First-principles data

tetragonal Zn$_{3}$S$_{2}$Te in I$\bar{4}$m2, tetragonal, uniaxial strain ε = -1.5% along [001] / r2SCAN meta-GGA / κ$_{l}$,avg (300 K) 12.14 W/mK / basal-plane (⊥ c) lattice thermal conductivity at T = 300 K 13.92 W/mK / isotopically pure lattice thermal conductivity κ$_{pure}$ at 300 K, averaged over x, y and z 12.79 W/mK
zinc-blende InP in F-43m, +3.6% shear strain between [110] and [001] / r2SCAN meta-GGA (remark: doubtful) / κ$_{l}$,avg (300 K) 65.08 W/mK / isotopically pure lattice thermal conductivity κ$_{pure}$ at 300 K, averaged over x, y and z 65.70 W/mK; vs observed: unstrained InP (cubic, F-43m): thermal conductivity = 68 W/(m K) (300 K)
pyrite-type zinc disulfide / r2SCAN meta-GGA / κ$_{l}$,avg (300 K) 2.994 W/mK / isotopically pure lattice thermal conductivity κ$_{pure}$ at 300 K, averaged over x, y and z 3.010 W/mK
NiAs-type baria in P6$_{3}$/mmc, hexagonal / DFT (PBEsol) / κ$_{l}$,avg (300 K) 4.237 W/mK / basal-plane (⊥ c) lattice thermal conductivity at T = 300 K 3.927 W/mK / lattice thermal conductivity in the c direction at 300 K 4.856 W/mK / isotopically pure lattice thermal conductivity κ$_{pure}$ at 300 K, averaged over x, y and z 4.246 W/mK; vs observed: BaO (Fm-3m): thermal conductivity = 2.3 W/(m K) (300 K), thermal conductivity = 3 W/(m K) (300 K, experimental value quoted from Landolt-Börnstein)